DFT results

Calculations on ordered Hf0.75Zr0.25O2 [P-4m2, #115] (+1.5% [100] uniaxial strain) with PBE yield an energy relative to the unstrained cell of 1.572 meV/atom and a uniaxial stress, positive in tension of 3.105 GPa.
With PET-MAD-S 1.6 (machine-learned potential), we obtain for α-titanium (-2.4% (10-10) biaxial strain) a volume of 17.1 Å³/atom. As measured, unstrained Ti (P63/mmc) has a volume of 17.64 Å³/atom (diffraction).
Calculations on BaSrTi2O6 [Fm-3m] with PBEsol yield a mean electron mass of 0.55 m_e.
Calculations on ordered AlP0.25Sb0.75 [Cmmm, #65] with PBEsol yield a theoretical band gap of 0.00 eV.
With GFN1-xTB (tight binding), we obtain for ordered Ge0.625Si0.375 [P3m1, #156] (under 1.5 GPa) a theoretical smallest direct gap of 0.776 eV.
Calculations on ScPO4 [I-4] (+0.8% biaxial strain in the (001) plane) with PET-OMAD-S (machine-learned potential) yield a volume of 21.8 Å³/atom. When unstrained ScPO4 (I41/amd) is measured, the volume is 10.50 Å³/atom (diffraction).
With PBEsol, we obtain for CaY2CrO6 [R-3] (at 8 GPa) a lattice constant a of 5.601 Å, a lattice constant c of 12.94 Å, a density of 5.186 g/cm³, a mean distance to the nearest neighbour of 1.981 Å, a shortest distance from Ca to its first shell of neighbours of 2.216 Å and a longest distance from Ca to its first shell of neighbours of 2.216 Å.
With rev-vdW-DF2, we obtain for Pb3NbPO8 [R3m, #160] a theoretical smallest direct gap of 2.924 eV.
With PBEsol, we obtain for In2GaAs3 [I-4m2, #119] a shear modulus (Hill average) of 30.05 GPa, a Young's modulus (Hill average) of 77.11 GPa, an elastic constant C11 of 104.2 GPa, an elastic constant C12 of 26.70 GPa, an elastic constant C13 of 45.89 GPa and an elastic constant C33 of 87.35 GPa.
Calculations on ordered TlTa0.5Nb0.5O3 [P4/mmm, #123] (+2% [110] uniaxial strain) with LDA (remark: doubtful: the gap is so narrow that the bands may be crossed or inverted) yield a theoretical band gap of 0.04 eV.
Calculations on KYS2 [R-3m, #166] (-1.5% (0001) biaxial strain) with PBE yield a strain normal to the (0001) plane of 0.927 %.
Calculations on Zr2Al3C4 [P63/mmc, #194] (-1% (11-20) biaxial strain) with PBE yield a density of states within about 0.4 eV of the Fermi level of 0.112 states/eV per atom, an energy relative to the unstrained cell of 3.184 meV/atom and a mean in-plane stress, positive in tension of -4.203 GPa.
With HSE06+D3(BJ), we obtain for ordered Mg0.75Zn0.25Se [P-43m, #215] a theoretical band gap of 3.12 eV.
With non-SCC DFTB (tight binding), we obtain for alpha-quartz silica (+0.75% [0001] uniaxial strain) a volume of 12.4 Å³/atom. Experiment gives unstrained SiO2 (P3221) a volume of 12.58 Å³/atom (298 K, diffraction).
Calculations on cadmium chloride (CdCl2) [R-3m, #166] (+4.5% (0001) biaxial strain) with PET-OMat-S+D3(BJ) (machine-learned potential) yield an energy relative to the unstrained cell of 18.59 meV/atom and a mean in-plane stress, positive in tension of 2.535 GPa.
With PBEsol, we obtain for Y2PCl2F [Pmmm] a density of states within about 0.2 eV of the Fermi level of 0.205 states/eV per atom.
With PBE, we obtain for calcium oxide (CaO) a mean electronic relative permittivity of 3.782. As measured, it has an electronic permittivity of 3.28 (square of refractive index, labelled sodium D line).
With PBE, we obtain for Ti2NbVS8 [Pmmm, #47] an energy of formation of -0.98 eV/atom.
With LDA, we obtain for Ba2AgAuBi2 [P-6m2, #187] (ε = -3% along [0001], all other strain components zero) an energy relative to the unstrained cell of 4.937 meV/atom and a uniaxial stress, positive in tension of -1.578 GPa.
With EAM (force field), we obtain for MgCu2 [Fd-3m, #227] (-2.25% (111) biaxial strain) an energy relative to the unstrained cell of 8.671 meV/atom and a mean in-plane stress, positive in tension of -4.210 GPa.
With mBJ, we obtain for rock-salt GeSe [Fm-3m] (at 3 GPa) a theoretical band gap of 0.00 eV. In experiments on GeSe (Pnma) at ambient pressure, the band gap is 1.2 eV (optical).
With LDA, we obtain for wurtzite AlP [P63mc] an elastic constant C33 of 181.3 GPa and an elastic constant C44 of 38.77 GPa.
Calculations on yttrium orthoaluminate (YAlO3) [R-3c, #167] with PBEsol yield a mean electronic relative permittivity of 4.278, a long-wavelength refractive index (mean over directions) of 2.068 and a birefringence (extraordinary less ordinary index) of -0.048. Measurements on YAlO3 (Pnma) find a size of the birefringence of 0.017 (single crystal, at 589 nm). Measurements on YAlO3 (orthorhombic distorted perovskite (Pbnm), Pnma) find an electronic permittivity of 3.7 (single crystal, along c, 300 K, spectroscopic ellipsometry). Measurements on YAlO3 (orthorhombic, Pnma) find a refractive index of 1.938 (single crystal, at 589 nm, birefringent).
Calculations on VSi [Fm-3m, #225] with LDA yield a density of states at the Fermi level of 0.960 states/eV per atom and a mean Fermi velocity of 3.666 10⁵ m/s.
With SevenNet-l3i5 (machine-learned potential), we obtain for Y2TaPO8 [Cm, #8] an energy of formation of -2.83 eV/atom.
With PBE+D3(BJ), we obtain for InB5N4P2 [Amm2] a volume of 12.4 Å³/atom.
With PBEsol, we obtain for K4Cl3Br [R-3m] (+2% biaxial strain in the (0001) plane) a lowest optical phonon at the zone centre (negative if imaginary) of 50.20 cm⁻¹ and a mean electronic relative permittivity of 2.429.
With PBE+D3(BJ), we obtain for ordered PtSe1.25Te0.75 [P3m1, #156] a theoretical band gap of 0.00 eV.
With SCAN, we obtain for LaPb3 [Pm-3m, #221] (remark: doubtful) a mean Fermi velocity of 5.510 10⁵ m/s.
With PBE+D3(BJ), we obtain for BiSbTe3 [Cm, #8] an energy relative to the P21/m order of 0.877 meV/atom.
With PBE0@PBE, we obtain for a sheet of gold(I) bromide (AuBr) a theoretical band gap of 3.78 eV.
Calculations on Sb2B3N5 [R3m, #160] (under 2.5 GPa) with MACE-MPA-0 (machine-learned potential) yield a volume of 10.1 Å³/atom.